According to r2SCAN+rVV10, C₂H₂BrN₃ (space group Pbca) has a volume of 12.7 Å³/atom. Experiment gives it a volume of 13.56 Å³/atom (296 K, diffraction).

At the r2SCAN level, Ni5Al3 (space group Cmmm) shows a unscreened plasma energy of free electrons of 4.05 eV, a least unscreened plasma energy over polarisations of 3.36 eV, a lowest plasmon of 19.14 eV, a plasmonic quality −ε1/ε2 at 633 nm of 0.50, a sunlight absorbed by an opaque piece of 39 % and a daylight through a 10 nm film of 29 %.